First-principles data

- cerussite (PbCO3) (Pnma): PBE0 a 6.222 Å, cell length b 5.186 Å, cell parameter along the c axis 8.505 Å; vs experiment: a = 5.182, b = 8.495, c = 6.144 Å (aragonite type, single crystal, 300 K, Pmcn setting, single-crystal XRD, on the paper's own axes)
- α-MnAs: vdW-DF3-opt2 (remark: in its own antiferromagnetic order) net magnetization 0.00 Bohr magnetons per atom; vs experiment: saturation moment per atom 1.7 μB (NiAs type, 0 K)
- rutile NiF2 (P42/mnm, no. 136): revPBE (remark: in its own antiferromagnetic order) net magnetization 0.00 Bohr magnetons per atom
- perovskite SmScO3, r2SCAN-optimized structure: HISS (remark: 4f levels left out) computed direct band gap 7.16 eV; vs experiment: SmScO3 (Pnma): band gap 5.55 eV (film, ellipsometry)
- scheelite-type PbWO4 (I41/a): DFT-PBEsol formation energy from the elements -1.94 eV/atom; vs experiment: formation enthalpy -1121.3 kJ/mol, or -1.9369 eV/atom (tetragonal, 298 K)
- cementite-type Pd3Si: PET-OMat (a learned potential that was trained on PBE), at its own relaxed structure and not DFT's formation energy from the elements -0.60 eV/atom; vs experiment: formation enthalpy -253 kJ/mol (298 K)
- fcc Au: optB86b-vdW volume per atom 17.5 A^3/atom; vs experiment: volume 16.96 Å³/atom (diffraction)
- Ba3Er2P4S16 (Pbcn): DFT-PBEsol volume per atom 23.9 A^3/atom; vs experiment: volume 24.56 Å³/atom (293 K, diffraction)
- hexagonal Ir1 Si3 (P63mc, no. 186): revPBE+D3 net magnetization 0.00 Bohr magnetons per atom
- pyrite-type OsS2: PBE0 formation energy from the elements -0.55 eV/atom; vs experiment: formation enthalpy -146.9 kJ/mol (298 K)
- Bi3(TeO6)(BO3) (P63): optB88-vdW formation energy from the elements -1.61 eV/atom
- sanmartinite (ZnWO4): revPBE+D3 (remark: the highest of several in any direction) LO phonon frequency at Γ 872 cm⁻¹
- zinc-blende AlP (F-43m, no. 216): HSE06+D3 Debye temperature (ΘD) 564 K; vs experiment: Debye temperature 687 K (300 K)
- pyrite-type OsTe2: hybrid DFT (HSE06) computed bandgap energy 0.59 eV
- tetragonal Br6 Te1 Tl2 (P4/mnc, no. 128): DFT-PBEsol formation energy from the elements -0.58 eV/atom
- monoclinic B4 C1 (Cm, no. 8): RPBE incompressibility 230 GPa; vs experiment: B4 C1 (R-3m): bulk modulus 234.9 GPa (ceramic, 298 K, ultrasonic)
- triclinic K1 Sb1 Se2 (P-1, no. 2): optB86b-vdW formation energy from the elements -0.71 eV/atom
- monoclinic Fe1 Ge3 K2 Se8 (P21, no. 4), geometry optimized at the r²SCAN+rVV10 level: B3LYP computed direct band gap 2.48 eV; vs experiment: band gap 1.95 eV (monoclinic)
- trirutile NiTa2O6: DFT (r2SCAN) formation energy from the elements -2.69 eV/atom
- hexagonal As1 Cs3 (P63cm, no. 185), geometry optimized at the r²SCAN+rVV10 level: G0W0 from r2SCAN, plus r2SCAN's shift by spin-orbit coupling computed direct band gap 0.84 eV
- double perovskite Ba2MgWO6 (Fm-3m): r2SCANh (remark: without LO-TO splitting) highest phonon wavenumber at q = 0 (without LO–TO splitting) 827 cm⁻¹; vs experiment: highest zone-centre phonon 817 cm⁻¹ (ordered perovskite, nu1 mode of WO6 octahedron, Raman)
- orthorhombic Ba1 In2 La2 Se7 (Pbam, no. 55): r2SCAN+rVV10 a 12.138 Å, cell length b 12.955 Å, cell parameter along the c axis 4.207 Å
- tetragonal O1 S1 Th1 (P4/nmm, no. 129): optB86b-vdW volume per atom 17.7 A^3/atom; vs experiment: volume 17.66 Å³/atom (diffraction)
- orthorhombic Cd1 Sb1 (Pbca, no. 61): HSEsol a 6.415 Å, cell length b 8.233 Å, cell parameter along the c axis 8.551 Å; vs experiment: a = 6.47 Å (300 K, on the paper's own axes)